Simulation summary

Q: What does DD-r²SCANH+SOC give for orthorhombic BiInY2O7 [Ama2]?
A: The calculated minimum direct band gap is 3.637 eV.

Q: What does HSE06 give for rhombohedral Zn3Be2S2Te3 [R3m]?
A: The mean atomic volume is 22.8 Å³ per atom.

Q: What does r2SCAN give for WSi3C4 [Amm2] (-4.5% biaxial strain in the (001) plane) (remark: without LO-TO splitting)?
A: The maximum zone-center phonon frequency (no LO-TO splitting) is 898 1/cm.

Task: estimate the r2SCAN result for tetragonal Al4CuIr2Ru [P4mm].
Answer: a-axis length 2.981 Å, cell parameter along the c axis 11.92 Å, mass per unit volume 10.30 g/cm^3 and mean nearest-neighbour distance 2.565 Å

Task: estimate the PBEsol result for tetragonal In2SbAs [P-4m2] (remark: without LO-TO splitting).
Answer: maximum zone-center phonon frequency (no LO-TO splitting) 201 1/cm

Task: estimate the HSE06+D3(BJ) result for rhombohedral Ge4SF6 [R3].
Answer: calculated minimum direct band gap 4.287 eV, G_VRH 5.73 GPa, modulus of elasticity (Hill average) 14.84 GPa, second-order elastic constant C11 25.60 GPa, second-order elastic constant C12 13.03 GPa and second-order elastic constant C13 9.44 GPa

Q: What does MACE-MPA-0 (machine-learned potential) give for tetragonal Rh2FeTa [P4/mmm]?
A: The formation enthalpy is -0.43 eV/atom.

Task: estimate the r²SCAN+D3(BJ) result for monoclinic As2Se3 (-1% strain applied along the [001] axis).
Answer: mean atomic volume 26.1 Å³ per atom
Experiment gives unstrained As2Se3 (P21/c) a volume of 25.93 Å³/atom (diffraction).

Q: What does r2SCAN give for monoclinic V2SrO6 [C2/m] (P = 4 GPa) (remark: without LO-TO splitting)?
A: The maximum zone-center phonon frequency (no LO-TO splitting) is 928 1/cm.

Q: What does rVV10 give for monoclinic SiC2O4 [C2/c]?
A: The G_VRH is 6.68 GPa, the modulus of elasticity (Hill average) is 17.61 GPa and the polycrystalline Poisson's ratio ν (Hill average) is 0.318.

Task: estimate the PBEsol result for scheelite-type LuVO4 [I41/a] (+1.5% shear strain between [100] and [001]).
Answer: energy relative to the unstrained structure 0.461 meV atom⁻¹ and shear stress 0.881 GPa

Task: estimate the PBEsol result for monoclinic Sc2SrBaTe6 [Cm].
Answer: calculated bandgap 1.10 eV

Q: What does PBEsol give for rhombohedral Cr3VS6 [R-3] (remark: not the ground state)?
A: The second-order elastic constant C44 is 65.71 GPa, the largest normal-mode wavenumber at the simulation cell's Brillouin-zone center is 366.1 1/cm, the highest spin moment of any atom is 2.656 μB, the polycrystalline Poisson's ratio ν (Hill average) is 0.212, the polycrystalline longitudinal sound velocity is 6.127 km s⁻¹ and the transverse elastic wave velocity in the polycrystal is 3.706 km s⁻¹.

Task: estimate the MACE-MPA-0 (machine-learned potential) result for tetragonal GaCaN [P4/nmm].
Answer: mean atomic volume 16.1 Å³ per atom
As measured, it has a volume of 16.05 Å³/atom (diffraction).

Q: What does r2SCAN give for SrMgAu2In2 [P-3m1]?
A: The lowest zone-center optical phonon frequency (negative if imaginary) is 43.58 1/cm.

Task: estimate the PET-OMAD-S (machine-learned potential) result for HfAuAl [F-43m].
Answer: G_VRH 64.05 GPa, modulus of elasticity (Hill average) 166.1 GPa, second-order elastic constant C11 207.1 GPa, second-order elastic constant C12 100.9 GPa, second-order elastic constant C44 72.59 GPa and polycrystalline Poisson's ratio ν (Hill average) 0.297